## MgNi3Si2 in P63/mmc
DFT-r2SCAN results
volume: 12.2 Å³ per atom

## 2H-tin disulfide in P-3m1, no. 164
r²SCAN+rVV10 results
volume: 23.1 Å³ per atom

## Al2Te2Se in Imm2, no. 44
DFT-r2SCAN results
volume: 30.6 Å³ per atom

## Pd7Se2 in P2_1/c, no. 14
DFT-r2SCAN results
volume: 15.8 Å³ per atom
lab value: volume 15.45 Å³/atom (diffraction)

## Ba2TeF2 in I4/mmm
DFT-r2SCAN results
volume: 26.9 Å³ per atom

## Co5Fe3 in Cmmm, no. 65
DFT-r2SCAN results
volume: 11.3 Å³ per atom

## strontium dichromate in P4_2/nmc, no. 137
r²SCAN+U results
volume: 14.9 Å³ per atom
lab value: volume 14.85 Å³/atom (diffraction)

## AlBaH5 in Pna2_1, no. 33
DFT-r2SCAN results
volume: 11.7 Å³ per atom